Q: What does GGA-PBE give for FeIrP [Amm2] (-2% biaxial strain in the (001) plane) (remark: doubtful)?
A: The density of states within about 0.2 eV of the Fermi energy is 0.343 states/eV per atom and the spin polarization near the Fermi level is -58.69 %.

Task: estimate the PBEsol+D3 result for cadmium zinc selenide (CdZnSe2) [P3m1].
Answer: average electron effective mass 0.08 m_0

Q: What does HSE06@PBE give for Ge8S2Se5Te [Pm]?
A: The theoretical lowest direct bandgap is 1.076 eV.

Q: What does r2SCAN meta-GGA give for a sheet of GaSe (+2.25% biaxial strain in its plane)?
A: The E_strain is 8.873 meV atom⁻¹ and the average in-plane stress (tensile positive) is 2.064 N/m.

In experiments on SnS1.25Se0.75 (alloy, P-3m1) at ambient pressure, the optical gap is 1.71 eV (300 K, piezoreflectance).
Task: estimate the HSEsol result for Sn4S5Se3 [Cm] (at 4 GPa).
Answer: theoretical lowest direct bandgap 1.132 eV

Q: What does GFN1-xTB (tight binding) give for tungsten molybdenum sulfide (WMoS4) [P-6m2] (biaxial ε∥ = +3%, (0001) plane) (remark: doubtful: it relaxed to a cell whose proportions differ from the given one's by over 8%)?
A: The hole effective mass (harmonic mean over directions) is 0.642 m_0, the E_strain is 19.63 meV atom⁻¹ and the average of the two in-plane principal stresses (tension taken as positive) is 5.788 GPa.

Q: What does PBE0@PBE give for gallium aluminum arsenide (GaAl4As5) [Cm]?
A: The theoretical electronic band gap is 2.67 eV.

Task: estimate the DFT-LDA result for Ba2Cl2Cu3O4 [I4/mmm].
Answer: density of states within about 0.4 eV of the Fermi energy 0.286 states/eV per atom

Experiment gives SZn (P63mc) a volume of 19.76 Å³/atom (10-layer polytype, diffraction).
Q: What does MACE-MPA-0 (machine-learned potential) give for 10H-SZn [P6_3mc]?
A: The volume is 20.2 Å³/atom.

Q: What does GGA-PBE give for the Mn-Fe-Ni compound MnFeNi6 [P4/mmm] (biaxial ε∥ = -2.4%, (110) plane)?
A: The a is 3.547 angstrom, the lattice parameter c is 6.940 angstrom, the mass per unit volume is 8.811 g/cm^3, the mean nearest-neighbour (NN) spacing is 2.455 angstrom, the shortest Ni–X distance (X in the first shell) is 2.455 angstrom and the d_max from Ni to its first coordination shell is 2.560 angstrom.

Task: estimate the GGA-PBEsol result for BInN2 [R3m] (under an applied pressure of 2.5 GPa).
Answer: volume change -1.388 %

Q: What does r2SCAN meta-GGA give for Li2Mn2O7Si2 [Ama2]?
A: The largest single-site spin moment (m_max) is 4.570 Bohr magnetons.